Al2Cu (space group I4/mcm), at 9 GPa by SevenNet-0 (machine-learned potential) => enthalpy with the I4/mmm phase taken as zero -26.81 meV per atom
orthorhombic GeSe by GW (G0W0@PBE) => calculated electronic band gap 1.13 eV; vs measured: band gap = 1.13 eV (single crystal, room-temperature absorption)
AgLi (space group Pm-3m), using the ScAg cell parameters by PET-OMat-S (machine-learned potential) => bulk elastic modulus 12 GPa
trigonal IrTe2, ε_biax = -1.5% in the (11-20) plane by r2SCAN+D3(BJ) => calculated electronic band gap 0.00 eV; vs measured: unstrained IrTe2 (C2/m): band gap = 0 eV (a metal, no gap)
AgAu2Ge (space group P-6m2) by GGA-PBEsol (remark: doubtful) => D(E) averaged from about 0.2 eV below to about 0.2 eV above EF 0.443 states/eV per atom
Sn3HfO8 (space group Pmmm), at 4.5 GPa by PET-OMAD-S+D3(BJ) (machine-learned potential) => atomic volume 10.5 Å3/atom
ZnCdTe2 (space group P3m1) by HSE06@PBE => calculated electronic band gap 1.59 eV
GeSi3 (space group R3m), ε_biax = +2% in the (0001) plane by HSE03 => calculated smallest direct gap 1.119 eV